Co2Cr9S16 (cobalt chromium sulfide) in R3m by r²SCAN -> magnetic moment per atom 0.74 μB/atom
Sn5Sb2Te8 in P-3m1 by HSE06 -> calculated direct gap Eg^dir 0.31 eV
Li6TeO6 in R-3 by r²SCAN -> formation energy per atom -1.96 eV per atom
CaEu4F10 (calcium europium fluoride) in Immm by r²SCAN -> formation energy per atom -4.11 eV per atom
Cs2MoF4 in P4/mmm by r2SCAN+U -> density 4.05 g cm⁻³, formation energy ΔEcp relative to the most competing phases 137 meV/atom
SrIn2As2 in P63/mmc by r2SCAN+rVV10 -> volume 28.1 Å³ per atom
NaMn2AsS in I4mm by r²SCAN -> maximum local magnetic moment 3.85 μB, magnetisation μ0M 0.00 T, energy by which FM order is favored over the best competing order -529 meV per magnetic atom
Sb2Po2Te in R-3m by r2SCAN+D4 -> magnetic moment per atom 0.00 μB/atom
BaSiH2 in Pnma by r2SCAN+rVV10 -> volume 17.9 Å³ per atom
ThReOsP2 (thorium rhenium osmium phosphide) in P4/nmm by r²SCAN -> formation energy per atom -0.80 eV per atom
TlCuFe2S4 (thallium copper iron sulfide) in Fmm2 by HSE06+D3 -> calculated bandgap energy 1.97 eV
CsKHg2F6 (cesium potassium mercury fluoride) in P4/mmm by r²SCAN -> compression modulus 59 GPa
W3Te2S4 in Cm by HSE06 -> calculated bandgap energy 1.18 eV
intermetallic Ta5Hg in P4/mmm, no spin by r2SCAN+rVV10 -> density 16.86 g cm⁻³, E_coh 6.98 eV per atom, D(EF) 0.97 per eV per atom
intermetallic CrNiRh in Cmmm by r²SCAN -> maximum local magnetic moment 2.79 μB, magnetisation μ0M 0.00 T, absolute spin polarisation at the Fermi level 0.0 %, energy by which FM order is favored over the best competing order -105 meV per magnetic atom
Ca3Mg3Sb4 (calcium magnesium antimonide) in R3m by r²SCAN -> volume 29.6 Å³ per atom
MgTi10H8 in R-3m by PBE -> magnetic moment per atom 0.00 μB/atom
intermetallic CaIr3In4 in P4/mmm by r²SCAN -> density 10.35 g cm⁻³, formation energy ΔEcp relative to the most competing phases 38 meV/atom, E_coh 4.48 eV per atom, D(EF) 0.42 per eV per atom
ordered Cs0.5K0.5Au in C2/c by r²SCAN -> volume 36.3 Å³ per atom
cubic elpasolite Cs2KYF6 by r2SCAN0 -> calculated direct gap Eg^dir 10.09 eV, density 4.06 g cm⁻³, formation energy ΔEcp relative to the most competing phases -15 meV/atom
Ca3As2 in P-3m1 by r²SCAN -> ε_elec from r2SCAN 6.99
berlinite AlPO4 by PBE -> volume 13.8 Å³ per atom; vs lab value: volume = 12.88 Å³/atom (298 K, diffraction)
Rb2Ni4O8(CO3) in P3m1 by r2SCAN+rVV10 -> magnetic moment per atom 0.09 μB/atom
Na3Fe4Sb4 (sodium iron antimonide) in I4mm by r²SCAN -> formation energy per atom -0.13 eV per atom
Sr3FeO5 in P4/mmm, transition: Curie by r2SCAN linear response -> Weiss temperature from linear-response exchange parameters 1037 K, linear-response magnon bandwidth W 309 meV
HfMnH7 (hafnium manganese hydride) in R3m by r²SCAN -> density 6.52 g cm⁻³, E_coh 3.05 eV per atom
EuCu2Ge2 (europium copper germanide) in I4/mmm by the Hubbard-I limit (on PBEsol, with multiplets scaled to measurement) -> Hubbard-I f-ion valence 2
RbAlTe2 (rubidium aluminum telluride) in I-4m2 by r²SCAN -> magnetic moment per atom 0.00 μB/atom
Na2DyScSe4 (sodium dysprosium scandium selenide) in R-3m by LDA (remark: 4f moments left out) -> magnetic moment per atom 0.00 μB/atom
MoOCl in P2_1/m by r2SCAN+rVV10 -> formation energy per atom -1.33 eV per atom
Rb2NiF4 (rubidium nickel fluoride) in I4/mmm by r2SCAN+U -> calculated direct gap Eg^dir 5.21 eV
Ca4ZnO5 (calcium zinc oxide) in P3m1 by HSE06 -> calculated direct gap Eg^dir 3.28 eV, density 3.72 g cm⁻³, formation energy ΔEcp relative to the most competing phases 66 meV/atom